DFT results

Compound	Symmetry	System	Theory	Result	expt.
monoclinic Mg10TlIn	C2, No. 5	(001)-plane biaxial strain: -3.6%	r²SCAN	average volume per atom 21.8 Å³/atom	-
PbGePAs	R3m	-	PBE+D3(BJ)	enthalpy of formation 0.13 eV per atom	-
trigonal ordered Si0.5Ge0.5	P3m1, No. 156	at 2 GPa	GGA-PBE	softest optical mode frequency at q = 0 (negative if unstable) 54.00 1/cm	-
zinc blende gallium arsenide	F-43m, No. 216	(110)-plane biaxial strain: -1.2%	GFN1-xTB (tight binding)	average volume per atom 23.7 Å³/atom	unstrained GaAs (F-43m): volume = 22.59 Å³/atom (diffraction)